DFT results

crystal; space group; functional; remark; result; experimental value
Co1 F6 Mo1; R-3; DFT-HSE06; not the ground state; net magnetic moment μ 0.62 μ_B/atom; -
Ba1 Ge1 Mn1; P4/nmm; DFT-PBEsol; -; average volume per atom 27.1 Å^3/atom; volume = 26.73 Å³/atom (diffraction)